Computed values

## wolframite-type zinc tungstate, (001)-oriented surface, 4.9 Å thick
PBE results
ionisation energy: 7.8 eV

## PbAs2O6 (No. 162), (11-20)-oriented surface, 10.0 Å thick
HSE06 results
ionisation energy: 8.3 eV

## Ge3N4, (0001) film, about 8 Å thick, with P for the outermost N
PBE results
ionisation energy: 5.7 eV

## Al2NP (No. 160), (11-20)-oriented surface, 8.6 Å thick
PBE results
ionisation energy: 5.0 eV

## LaSO (No. 64), (110)-oriented surface, 10.9 Å thick
PBE+D3(BJ) results
ionisation energy: 3.7 eV

## zinc blende gallium(III) phosphide, (110)-oriented surface, 5.8 Å thick
PBE0@PBE results
ionisation energy: 6.2 eV
measured: ionisation energy = 6.01 eV ((110) face)

## LaYO3 (P3m1), (11-20) surface, 3.8 Å film
PBEsol results
ionisation energy: 4.4 eV

## PbSb2O6-type strontium metaantimonate (No. 162), (11-20)-oriented surface, 10.7 Å thick
PBE results
ionisation energy: 7.1 eV

## ordered W0.5Mo0.5S2 (No. 6), nanosheet, 1-layer
revPBE results
ionisation energy: 5.7 eV

## BiSb5Te9 (No. 8), nanosheet, 1-layer
vdW-DF-cx results
ionisation energy: 5.1 eV

## Hg2MgS3 (No. 156), (11-20)-oriented surface, 8.2 Å thick
LAK results
ionisation energy: 6.2 eV

## ScBS3 (No. 119), (100)-oriented surface, 3.4 Å thick
PBE results
ionisation energy: 5.6 eV